Simulation summary

PbVF6 in R-3m by GAM → net moment 0.12 μB/atom
Ti3Nb2V2N7 in R3m, at 10 GPa by PBEsol → volume 9.1 Å³/atom
tetragonal Al7NP6 in I-4m2, No. 119 by PBEsol → volume 18.6 Å³/atom
Lu2Si2O7 in C2/m, at 4.5 GPa by PBEsol → volume 12.1 Å³/atom; vs expt.: Lu2Si2O7 (C2/m) at ambient pressure: volume = 12.51 Å³/atom (293 K, diffraction)
K3CeAs2S8 in P21/c by PBEsol → mean distance from the As site to its 4 nearest neighbours 2.189 Å
monoclinic TiSb3P in Pm, No. 6, +3% [010] uniaxial strain by PET-OMAD-S (machine-learned potential) → energy relative to the unstrained cell 3.460 meV/atom, uniaxial stress, positive in tension 1.605 GPa
rhombohedral LaAlO3 in R-3c by r2SCAN → mean electron mass 0.71 m_e
rhombohedral Ba2SrP2O8 in R-3m, No. 166 by PET-OMat-S+D3(BJ) (machine-learned potential) → volume 14.3 Å³/atom
BiOCl, 2D form by PBEsol → mean in-plane Young's modulus of the sheet 90.65 N/m
monoclinic C8H20AsLiO4 in C2/c, No. 15, at 6 GPa by SevenNet-l3i5+D3(BJ) (machine-learned potential) → lowest optical phonon at the zone centre (negative if imaginary) 33.44 cm⁻¹
rhombohedral Sn2MnTe4 in R-3m, No. 166, keeping the Ge2MnTe4 lattice by r2SCAN+rVV10 → density of states within about 0.2 eV of the Fermi level 0.374 states/eV per atom, spin polarisation near the Fermi level 31.71 %, largest spin moment on one atom 4.019 μB
Co8Ru in I4/mmm by PBEsol → bulk modulus 220 GPa
Na5BiO5 in C2/m by PBEsol → volume 13.9 Å³/atom
Rb2CdTiO4 in I-4, on the lattice of K2CdTiO4 by HSE06 (remark: doubtful: it relaxed to a cell whose proportions differ from the given one's by over 8%) → theoretical band gap 4.75 eV
rhombohedral SrPbF6 in R-3, No. 148, keeping the SrSnF6 lattice by HSE06+BSE → binding energy of the lowest direct exciton 3.284 eV, energy of the lowest bright exciton 3.292 eV, refractive index at 589 nm with excitons 1.548
Zn5MnPt6 in Immm by r2SCAN (remark: not the ground state) → density 15.05 g/cm³, mean distance to the nearest neighbour 2.661 Å, lattice constant a 4.043 Å, lattice constant b 6.992 Å, lattice constant c 12.12 Å, mean distance from the Zn site to its 12 nearest neighbours 2.733 Å
tetragonal Zr5Ni2Rh in P-4m2, No. 115 by PBEsol → volume 17.6 Å³/atom
tetragonal Sr2SnO4 in P4_2/ncm, No. 138 by r2SCAN → lattice constant a 5.781 Å, lattice constant c 12.54 Å, density 5.676 g/cm³, mean distance to the nearest neighbour 2.159 Å, shortest distance from O to its first shell of neighbours 2.044 Å, longest distance from O to its first shell of neighbours 2.067 Å
trigonal Ni3Sn4 in P-3m1, No. 164 by PET-OMat-S (machine-learned potential) → volume 19.4 Å³/atom; vs expt.: Ni3Sn4 (C2/m): volume = 17.86 Å³/atom (diffraction)
Mg2AgF5 in Cmcm by PBEsol → bulk modulus 73 GPa
rhombohedral BaLi4As2 in R-3m, No. 166, keeping the BaLi4Sb2 lattice by LDA → theoretical band gap 0.74 eV
cubic CaHfPb2O6 in F-43m, No. 216 by DD-RSH-CAM → theoretical band gap 5.15 eV
trigonal Cu3LaAs2 in P-3m1, No. 164 by r2SCAN → energy of formation -0.62 eV/atom
α-SnO in P4/nmm, +1.2% shear strain between [001] and [110] by HISS → theoretical smallest direct gap 2.963 eV; vs expt.: unstrained SnO (P4/nmm): smallest direct gap = 2.5 eV